Calculated properties

Calculations on monoclinic In1 O9 V3 [C2/m] with r2SCAN+rVV10 yield a volume of 11.7 Å³/atom.
With HSE06, we obtain for SnGe5Si4 [P21] a volume of 22.6 Å³/atom.
Calculations on triclinic Bi1 Ca4 La1 O12 Ta2 [P1] with r2SCAN yield a volume of 13.6 Å³/atom.
Calculations on Sc3Zr2N4 [R-3m] with r2SCAN yield a volume of 13.2 Å³/atom.
Calculations on hexagonal sodium iodide [P63/mmc] (spin-restricted) with r2SCAN yield a volume of 41.1 Å³/atom. In experiments on NaI (Fm-3m), the volume is 33.90 Å³/atom (diffraction).
With rev-vdW-DF2, we obtain for rhombohedral B2 Mg3 O2 [R-3m] a volume of 9.6 Å³/atom.
Calculations on monoclinic Ga5 N4 [Pm] with r2SCAN yield a volume of 12.5 Å³/atom.
Calculations on orthorhombic Cd1 In1 P1 S1 [Pmn21] with HSE06 yield a volume of 25.6 Å³/atom.
With r2SCAN+D4, we obtain for rhombohedral Cl4 N3 Y4 Zr1 [R-3m] a volume of 18.9 Å³/atom.
With r2SCAN+rVV10, we obtain for Be2PN3 [Cmc21] a volume of 7.8 Å³/atom.
Calculations on monoclinic vanadia [C2/m] with r2SCAN+rVV10 yield a volume of 12.5 Å³/atom. As measured, V2O5 (Pmmn) has a volume of 12.65 Å³/atom (diffraction).
Calculations on CuBe2BS4 [I-4] with r2SCAN+rVV10 yield a volume of 14.2 Å³/atom.